DFT results

| compound | symmetry | theory | result | expt. |
|---|---|---|---|---|
| ZnIr2S4 | C2/m | DFT-HSE06 | theoretical smallest direct band-gap energy E_g,dir 1.31 eV; theoretical band gap with SOC 1.34 eV | - |
| Bi₈Mo₄O₂₃(O₂) | P1, triclinic | DFT-HSE06 | theoretical smallest direct band-gap energy E_g,dir 2.95 eV | - |
| Bi₁₁CmO₁₂(SO₃)₆ | P1, triclinic | DFT-HSE06 | theoretical smallest direct band-gap energy E_g,dir 3.55 eV | - |
| In6S7 | P21/m | DFT-HSE06 | theoretical smallest direct band-gap energy E_g,dir 0.81 eV; theoretical band gap with SOC 0.81 eV | band gap = 0.75 eV (intrinsic dark conductivity), band gap = 0.93 eV (optical band-edge spectroscopy) |
| LuSBr | Pmmn, orthorhombic | DFT-HSE06 | theoretical smallest direct band-gap energy E_g,dir 3.98 eV; crystallographic density D_x 4.89 g/cm3; decomposition energy (negative if stable) -22 meV/atom | density = 5.67 g/cm³ (FeOCl type, X-ray density) |
| Ce₂Y₂O₇ | Fd3̄m, cubic | DFT-HSE06 | theoretical smallest direct band-gap energy E_g,dir 3.24 eV | - |
| CuV₂O₅ | P1̄, triclinic | r2SCANh | theoretical smallest direct band-gap energy E_g,dir 1.23 eV; crystallographic density D_x 4.49 g/cm3; decomposition energy (negative if stable) 12 meV/atom | - |
| palmierite-type Sr₃V₂O₈ | - | DFT-HSE06 | theoretical smallest direct band-gap energy E_g,dir 5.48 eV | optical gap = 3.85 eV (rhombohedral, fundamental absorption boundary, optical absorption) |
| Na₂CaMn₂GeV₂O₁₂ | I4₁/acd, tetragonal | DFT-HSE06 | theoretical smallest direct band-gap energy E_g,dir 2.65 eV | - |
| K3SnBS5 | P-1 | r2SCAN+rVV10 | theoretical smallest direct band-gap energy E_g,dir 2.93 eV | - |
| GaAlSbAs | I2₁2₁2₁, orthorhombic | DFT-HSE06 | theoretical smallest direct band-gap energy E_g,dir 1.53 eV; theoretical band gap with SOC 1.24 eV | - |
| PtCO₃ | P2₁/m, monoclinic | HSE06+D3 | theoretical smallest direct band-gap energy E_g,dir 2.25 eV; theoretical band gap with SOC 2.20 eV; crystallographic density D_x 6.98 g/cm3; decomposition energy (negative if stable) 161 meV/atom | - |